Calculated properties

With HISS, we obtain for a (010) slab of AlCu (film thickness ~8 Å, plane indexed on the ordered lattice, Sn replacing the outermost Al atoms) a computed band gap of 0.0 eV.
With HSEsol, we obtain for KPrS2 (R-3m) a computed band gap of 0.0 eV.
Calculations on the ScNbSi (100) surface (P4/nmm, no. 129) (film 7.7 angstroms in thickness) with MVS yield a computed band gap of 0.0 eV.
Calculations on Ag2SiTe3 (P2_1/c, no. 14) with HSE06 yield a computed band gap of 1.0 eV.
With HSEsol, we obtain for the NbVSi (001) surface (Pnma, no. 62) (film 3.9 angstroms in thickness) a computed band gap of 0.0 eV.
With r2SCAN, we obtain for a (101) slab of Mg5Zr4 (film thickness ca. 8 Å, Miller indices {103} in the underlying tetragonal lattice, In substitution at the outermost Mg positions) a computed band gap of 0.0 eV.
Calculations on the Co3Pt5 (110) surface (P4/mmm, no. 123) (film 3.8 angstroms in thickness) with HSEsol yield a computed band gap of 0.0 eV.
Calculations on the (101) surface of Sr2La4Sn3O2 (I4/mmm) (4.8 Å film) with vdW-DF-C09 (remark: doubtful: the gap is so narrow that the bands may be crossed or inverted) yield a computed band gap of 0.1 eV.
Calculations on the FeIr2Pt (100) surface (I-4m2, no. 119) (film 3.8 angstroms in thickness) with HISS yield a computed band gap of 0.0 eV.
Calculations on Ba2NbN3 (C2/c) with HSE12s yield a computed band gap of 3.0 eV.
Calculations on the (110) surface of Y2IrNi (Amm2) (8.4 Å film) with r2SCAN yield a computed band gap of 0.0 eV.
Calculations on uranyl metaborate (UB2O6) (C2, no. 5) with r2SCAN+D3(BJ) yield a computed band gap of 2.8 eV.
With HSEsol+SOC, we obtain for Pt2GeSi2 (P2_1/m, no. 11) a computed band gap of 0.0 eV.
With HSEsol, we obtain for the BaAs3 (110) surface (P2_1/c, no. 14) (film 9.9 angstroms in thickness) a computed band gap of 0.0 eV.
With HSE06, we obtain for the (101) surface of Nb3B2 (P4/mbm) (5.8 Å film) a computed band gap of 0.0 eV. Experimentally, bulk Nb3B2 (P4/mbm) has a band gap of 0 eV (metallic, no gap).
Calculations on the Sr2Cu3Al6 (10-10) surface (P-62m, no. 189) (film 13.4 angstroms in thickness) with r2SCAN yield a computed band gap of 0.0 eV.
Calculations on the BaIrP (110) surface (Cmce, no. 64) (film 9.1 angstroms in thickness) with HLE17 yield a computed band gap of 0.0 eV.
With LDA, we obtain for a (001) slab of CaSn2Te3 (thickness ≈ 13 Å, indexed as {110} in the underlying cubic cell, Se substituted for the outermost Te) a computed band gap of 0.8 eV.
Calculations on copper germanium sulfide (Cu2GeS3) (Cmc2_1, no. 36) with HISS yield a computed band gap of 2.2 eV. Experiment gives Cu2GeS3 (Cc) a band gap of 1.65 eV (powder, 295 K, quantum-efficiency edge).
Calculations on CaPb2Te3 (P-3m1, no. 164) with PBEsol yield a computed band gap of 1.0 eV.
Calculations on Hf2V3Fe (P6_3/mmc, no. 194) with PBEsol yield a computed band gap of 0.0 eV.
With HSE06, we obtain for the KCuTe (11-20) surface (P-6m2, no. 187) (film 6.6 angstroms in thickness) a computed band gap of 2.4 eV.
With HSE06, we obtain for the Zr8C3N2 (110) surface (C2/m, no. 12) (film 16.7 angstroms in thickness) a computed band gap of 0.0 eV.
Calculations on the (100) surface of TiAl6 (C2/m) (9.5 Å film) with WC yield a computed band gap of 0.0 eV.
Calculations on the Pd2Ag7 (0001) surface (P-31m, no. 162) (film 13.9 angstroms in thickness) with HSE06 yield a computed band gap of 0.0 eV.
Calculations on the HfNi2Si2 (100) surface (P4/nmm, no. 129) (film 5.5 angstroms in thickness) with vdW-DF2 yield a computed band gap of 0.0 eV.
Calculations on the Zr6MoRh (100) surface (I4/mmm, no. 139) (film 7.0 angstroms in thickness) with HSE06 yield a computed band gap of 0.0 eV.
Calculations on the RbInPo (001) surface (Cmcm, no. 63) (film 13.8 angstroms in thickness) with HSE06 yield a computed band gap of 0.7 eV.
With PBEsol+D3(BJ), we obtain for the fcc silver (311) surface (film 4.9 angstroms in thickness) a computed band gap of 0.0 eV. When bulk Ag (Fm-3m) is measured, the band gap is 0 eV (a metal, no gap).
With PBEsol+DMFT, we obtain for the Cs2CuMnCl6 (100) surface (I4/mmm, no. 139) (film 7.2 angstroms in thickness) a computed band gap of 1.4 eV.
Calculations on Sc3Mn2CuPb3 (Amm2, no. 38) with PBEsol yield a computed band gap of 0.0 eV.
With HSE06, we obtain for a (100) slab of Co3Si (thickness ≈ 8 Å, Fe substituted for the outermost Co) a computed band gap of 0.0 eV.